Within r2SCAN meta-GGA, orthorhombic Cs$_{2}$RuO$_{4}$ in Pnma, orthorhombic is found to have a mass per unit volume of 4.51 g cm⁻³, a decomposition energy ΔE$_{d}$ (compound minus competing phases) of -60 meV/atom and an atomization energy per atom of 4.22 eV per atom.
hexagonal Lu$_{3}$PbC$_{2}$ in P6$_{3}$/mmc, hexagonal was studied in r2SCAN meta-GGA, where its B$_{0}$ equals 87 GPa.
Cu3VSe2S2 in Cmm2 was studied in an optimally tuned hybrid (PBE-based, with a spin-orbit correction), where its offset of the lowest direct gap above the band gap, calculated with the optimally tuned hybrid equals 0.40 eV.
Within HSE06 hybrid DFT, tetragonal MgZnGe$_{2}$P$_{4}$ in I$\bar{4}$, tetragonal is found to have a theoretical bandgap of 2.03 eV.
Within PBE0, triclinic Zn$_{4}$Sn$_{3}$MoP$_{16}$O$_{48}$ in P1, triclinic is found to have a cell volume per atom of 15.0 A^3/atom.
The (011) surface of Ba3SiS5 in Pnma was studied in r2SCAN+rVV10, where its surface energy γ equals 0.55 J m-2.
Within r2SCAN+rVV10, monoclinic HgZn$_{2}$Se$_{3}$ in Cc, monoclinic is found to have a shallow-donor binding energy in the hydrogenic effective-mass approximation of 6.6 meV, a hydrogenic donor radius of 84.3 Å and a static permittivity ε$_{s}$ in the screened Coulomb potential of a point charge of 12.9.
Within RPBE, the Heusler Co$_{2}$MnGa (110) surface (slab: large) is found to have a RPBE ΔE$_{ads}$(*O) of -0.659 eV.
Within r2SCAN meta-GGA, trigonal MoAlSi in P3$_{2}$12, trigonal is found to have a magnetic moment of 0.00 Bohr magnetons per atom.
Within r2SCAN meta-GGA, hexagonal Dy$_{4}$S$_{3}$Br in P6$_{3}$/mmc, hexagonal is found to have a heat of formation of -1.98 eV per atom.
ZrTiB2 in Amm2 was studied in r2SCAN meta-GGA, where its mass per unit volume equals 5.50 g cm⁻³, its decomposition energy ΔE$_{d}$ (compound minus competing phases) equals 80 meV/atom, its atomization energy per atom equals 6.45 eV per atom and its density of states at the Fermi level equals 0.60 per eV per atom.
monoclinic HfSe$_{2}$IBr in C2, monoclinic was studied in HSE06+D3, where its magnetic moment equals 0.00 Bohr magnetons per atom.
Within r2SCAN meta-GGA, tetragonal Nb$_{5}$Si$_{3}$ in I4/mcm, tetragonal is found to have a cell volume per atom of 16.0 A^3/atom. Experiment gives it a volume of 15.91 Å³/atom (diffraction).
orthorhombic Ba$_{2}$CdAs$_{2}$ in Cmc2$_{1}$, orthorhombic was studied in the study of doping limits (r2SCAN+rVV10, against HSE06's band edges), where its upper limit of the Fermi level under n-type doping, measured down from the CBM equals -0.306 eV and its p-type doping limit relative to the valence band maximum equals -0.29 eV.
Within r2SCAN meta-GGA, interstitial S in Hf4CN3 in R-3m (remark: with one N atom pushed out of its site) is found to have a ΔV$_{rel}$(S_i) of 23.7 Å3.
The (10-10) surface of Hf5NiSn3 in P63/mcm was studied in r2SCAN meta-GGA (remark: on (10−10), with the saddle 0.53 eV below the gas), where its r2SCAN E$_{act}$ for surface dissociation of H$_{2}$O (gas-phase initial state) equals 0.00 eV.
Sr2AgO2Cl in R-3m was studied in HSE06 hybrid DFT, where its theoretical smallest direct gap equals 4.41 eV and its theoretical band gap in the presence of spin-orbit coupling equals 4.18 eV.
Within an optimally tuned hybrid (PBE-based, with a spin-orbit correction), tetragonal MgCdSe$_{2}$ in P$\bar{4}$m2, tetragonal is found to have an offset of the lowest direct gap above the band gap, calculated with the optimally tuned hybrid of 0.00 eV.
Within HSE06 hybrid DFT, Sr2ErBiO6 in P21/c (remark: 4f levels left out) is found to have a theoretical bandgap of 3.79 eV.
orthorhombic AgSbS in Pnma, orthorhombic (spin polarization neglected) was studied in r2SCAN+rVV10, where its theoretical smallest direct gap equals 0.29 eV.
Within r2SCAN+rVV10, BiSnO2Br in I4mm is found to have an elongation of the Wulff shape of 1 and a fractional area of the dominant set of symmetry-equivalent faces on the Wulff polyhedron of 35 %.
Within the study of doping limits (r2SCAN+rVV10, against HSE06's band edges), tetragonal Ba$_{2}$ZnN$_{2}$ in I4/mmm, tetragonal is found to have an upper limit of the Fermi level under n-type doping, measured down from the CBM of -0.71 eV and a p-type doping limit relative to the valence band maximum of 0.78 eV.
Within r2SCAN meta-GGA, the (110) surface of Sc2RhIn in P4/mmm is found to have a work function φ of 3.87 eV.
the hexagonal Ni$_{3}$GaGe$_{2}$ (10$\bar{1}$0) surface in P6/mmm, hexagonal (spin polarization neglected) was studied in r2SCAN meta-GGA, where its work function φ equals 4.72 eV.
the tetragonal HfCo$_{2}$B$_{2}$ (114) surface in I4/mmm, tetragonal (spin polarization neglected) was studied in r2SCAN meta-GGA, where its work function φ equals 4.28 eV.
orthorhombic La$_{3}$VO$_{6}$ in Cmc2$_{1}$, orthorhombic was studied in r2SCAN+U (remark: the magnetic order is undecided), where its site magnetic moment (max.) equals 1.44 μB, its net magnetization equals 0.15 T and its E(lowest non-FM order) − E(FM) equals 0.0 meV per magnetic atom.
the wurtzite CdS (10$\bar{1}$0) surface in P6$_{3}$mc, hexagonal was studied in the study of adsorption in HSE06+D4 (starting from r2SCAN's structures), where its H adsorption energy (HSE06+D4) equals 1.13 eV.
monoclinic PbNd2Si2S8 in No. 9 was studied in r2SCAN meta-GGA, where its mass per unit volume equals 4.27 g cm⁻³ and its decomposition energy ΔE$_{d}$ (compound minus competing phases) equals -14 meV/atom. Measurements on PbNd2Si2S8 (R-3c) find a density of 4.389 g/cm³ (powder, calculated from X-ray cell).
Within r2SCAN meta-GGA, InNb6Te8 in P-6 is found to have a magnetic moment of 0.00 Bohr magnetons per atom.
orthorhombic La$_{2}$SnSb in Cmcm, orthorhombic was studied in r2SCAN+rVV10, where its elongation of the Wulff shape equals 1.04, its particle flatness (Wulff model) equals 1.017, its fractional area of the dominant set of symmetry-equivalent faces on the Wulff polyhedron equals 66 %, its average surface energy γ$_{avg}$ of the Wulff particle equals 0.78 J m-2 and its energy of formation for a particle 5 nanometres in size equals -0.987 eV per atom.
Within r2SCAN meta-GGA, trigonal Au$_{2}$Ga$_{2}$Sb in P$\bar{3}$m1, trigonal is found to have a heat of formation of 0.01 eV per atom.
Within r2SCAN+rVV10, orthorhombic K$_{4}$Sn$_{3}$Se$_{8}$ in Ccce, orthorhombic is found to have a mass per unit volume of 4.09 g cm⁻³, a decomposition energy ΔE$_{d}$ (compound minus competing phases) of -1 meV/atom and an atomization energy per atom of 3.31 eV per atom. When K4Sn3Se8 (orthorhombic) is measured, the density is 4.08 g/cm³ (X-ray density).